First-principles data

Formula & Space group & System & measured & Method & Remark & Calculated E$_g$ [eV] \\
\hline
Pb$_2$SeCTe$_5$ & P3m1 & - & - & DFT-HSE06 & doubtful: the step to a band edge, which was taken from another method's bands, may not hold here & 0.0 \\
Nb$_4$P$_2$O & P$\bar{6}$m2 & - & - & DFT-PBE & - & 0.0 \\
TaLaBa$_2$O$_6$ & C2/m & +2% biaxial strain in the (001) plane & - & HSE06@PBE & - & 5.3 \\
Sr2CuO2I2 & I4/mmm & -2.4% uniaxial strain along [110], other dimensions held & - & PBE+D3(BJ) & - & 0.0 \\
Pb$_2$SnS$_3$ & Immm & +4.5% biaxial strain in the (001) plane & - & DFT-HSE06 & doubtful: so small a gap may close between the k-points & 0.1 \\
Al$_2$CuNi & P4/mmm & -4.5% biaxial strain in the (110) plane, other dimensions held & - & PBE+D2 & - & 0.0 \\
WHfO$_5$ & Pm & at 5 GPa & - & DFT-HSE06 & - & 2.8 \\
MoTiSe$_4$ & P$\bar{6}$m2 & - & - & rev-vdW-DF2 & - & 0.0 \\
wurtzite ZnS & P63mc & - & band gap 3.91 eV (2H, 2 K, gap at Gamma) & DFT-r2SCAN & - & 2.8 \\
BiScSr$_2$O$_6$ & P4/mmm & - & - & WC & - & 0.0 \\
TaNa$_3$S$_4$ & I$\bar{4}$3m & - & - & LDA (VWN) & - & 2.1 \\
L12 SnNi3 & Pm-3m & - & SnNi3 (P63/mmc): band gap 0 eV (metallic, no gap) & LAK & - & 0.0 \\